Calculated properties

DFT (PBEsol) run on hexagonal WSi2 (P6222), +2% biaxial strain in the (10-10) plane (remark: without LO-TO splitting) finished: maximum zone-center phonon frequency (no LO-TO splitting) = 410 cm-1 [experimental value: WSi2 (I4/mmm): highest zone-centre phonon 450 cm⁻¹ (film, Raman scattering)]
DFT (LDA) run on orthorhombic LaSeCl (Pmmn) (remark: doubtful: the cell is unstable against strain in DFT) finished: VRH shear modulus G = 12.84 GPa, VRH-averaged elastic modulus E = 35.75 GPa, polycrystalline Poisson's ratio ν (Hill average) = 0.392
DFT (PBEsol) run on Ta5Mo (P2/m) finished: theoretical VBM–CBM gap = 0.00 eV
DFT (PBEsol) run on chalcopyrite zinc silicon diarsenide (I-42d), at 1.5 GPa (remark: doubtful) finished: low-frequency dielectric constant = 14.2
r2SCAN+rVV10 run on TaRuNiCu (Pmmm), on the lattice of TaRuPtCu finished: DOS near EF (about ±0.2 eV) = 0.239 states/eV per atom, maximum atom-resolved spin moment = 0.000 μB
DFT (r2SCAN) run on tetragonal In3Ga2AlAs6 (P-4m2) finished: average electron effective mass = 0.04 mₑ
DFT (PBEsol) run on NaBeP (P-6m2) finished: C13 = 5.38 GPa, C33 = 74.38 GPa, C44 = 13.68 GPa, polycrystalline Poisson's ratio ν (Hill average) = 0.231, polycrystalline P-wave velocity = 7.006 km s⁻¹, S-wave velocity of the polycrystalline material = 4.143 km s⁻¹
DFT (PBEsol) run on tetragonal Cs2SI4 (I4/mmm) finished: VRH shear modulus G = 4.53 GPa, VRH-averaged elastic modulus E = 11.37 GPa, C11 = 11.56 GPa, C12 = 4.36 GPa, C13 = 6.19 GPa
DFT (PBEsol) run on orthorhombic Si2CSn (Fmm2) (remark: without LO-TO splitting) finished: maximum zone-center phonon frequency (no LO-TO splitting) = 688 cm-1
PET-MAD-S 1.6 (machine-learned potential) run on tetragonal GaAl4P5 (I-4), +0.5% biaxial strain in the (110) plane finished: E(ε) − E(0) = 0.444 meV atom⁻¹, average in-plane stress (tensile positive) = 0.715 GPa
DFT (r2SCAN) run on orthorhombic Al2B3N4P (Imm2) finished: lattice parameter a = 2.898 Å, lattice parameter b = 2.905 Å, length of lattice vector c = 20.86 Å, theoretical density = 3.279 g/cm³, mean nearest-neighbor separation = 1.753 Å
DFT (r2SCAN) run on monoclinic NaLiMg2I6 (Cm) finished: atomic volume = 37.7 Å3/atom
DFT (r2SCAN) run on tetragonal VFePt2 (P4/mmm) (remark: doubtful) finished: min. optical phonon freq. at Γ (imag. as negative) = 93.94 cm-1
DFT (PBEsol) run on tetragonal YSc2InN4 (I-4m2), -0.8% biaxial strain in the (001) plane finished: theoretical VBM–CBM gap = 0.67 eV
r2SCAN+rVV10 run on L12 NbRu3 (Pm-3m), -2.4% biaxial strain in the (111) plane, other dimensions held finished: DOS near EF (about ±0.2 eV) = 0.968 states/eV per atom, avg. Fermi velocity vF = 5.413 10⁵ m/s, E(ε) − E(0) = 40.57 meV atom⁻¹, average in-plane stress (tensile positive) = -19.83 GPa
DFT (PBEsol) run on tetragonal Cu2CdTiS4 (I-42m) (remark: doubtful) finished: low-frequency dielectric constant = 14.7
hybrid DFT (HSE06) run on Ti4Mo3Rh (Pmmm) (remark: doubtful: it includes the strain energy of another functional's geometry) finished: formation energy = -0.28 eV per atom
RPA@r2SCAN run on D022 TaNi3 finished: formation energy = -0.31 eV per atom
rev-vdW-DF2 run on gamma-InSe (R3m), +1.2% biaxial strain in the (0001) plane finished: E(ε) − E(0) = 1.665 meV atom⁻¹, average in-plane stress (tensile positive) = 0.790 GPa
hybrid DFT (HSE06) run on orthorhombic HfIrCu (Cmcm), -0.8% biaxial strain in the (010) plane finished: atomic volume = 16.1 Å3/atom
MS2 run on trigonal CaSr2Sb2 (P-3m1) (remark: doubtful: it includes the strain energy of another functional's geometry) finished: formation energy = -1.01 eV per atom
PBE0 run on Sr4N2HCl (R-3m) finished: atomic volume = 21.4 Å3/atom
r2SCAN+rVV10 run on tetragonal BeCu2Cl4 (I-42m), at 8 GPa finished: atomic volume = 16.6 Å3/atom
DFT (PBEsol) run on cubic ZrRhBi (F-43m) finished: formation energy = -0.75 eV per atom
DFT (r2SCAN) run on triclinic CaGe2O5 (P-1), -1% biaxial strain in the (100) plane finished: min. optical phonon freq. at Γ (imag. as negative) = 104.6 cm-1
DFT (PBEsol) run on tetragonal Co2AgAl3 (P4/mmm) finished: formation energy = -0.44 eV per atom
r2SCAN+D3(BJ)-ATM run on monoclinic TiZn5 (P2/m) finished: DOS near EF (about ±0.4 eV) = 0.429 states/eV per atom
DFT (r2SCAN) run on trigonal LaAlCN2O2 (P3m1) finished: theoretical density = 4.284 g/cm³, mean nearest-neighbor separation = 1.683 Å, lattice parameter a = 3.616 Å, length of lattice vector c = 8.143 Å, mean distance between the aluminum site and the 4 closest atoms = 2.043 Å
DFT (PBEsol) run on rhombohedral Mg4SSeTe2 (R3m) finished: formation energy = -1.03 eV per atom
MACE-MPA-0 (machine-learned potential) run on monoclinic Na2Li2TiO4 (C2/m) finished: VRH shear modulus G = 45.00 GPa, VRH-averaged elastic modulus E = 111.2 GPa, polycrystalline Poisson's ratio ν (Hill average) = 0.236, polycrystalline P-wave velocity = 6.861 km s⁻¹, S-wave velocity of the polycrystalline material = 4.035 km s⁻¹, θD from the mean sound velocity = 590.5 K
DFT (PBEsol) run on monoclinic CaMgIn4O8 (Pm) finished: low-frequency dielectric constant = 15.3
HISS run on KAuSe2 (P4/mbm), -3% biaxial strain in the (100) plane finished: theoretical lowest direct band-gap energy E_dir = 2.409 eV, E(ε) − E(0) = 11.41 meV atom⁻¹, average in-plane stress (tensile positive) = -2.220 GPa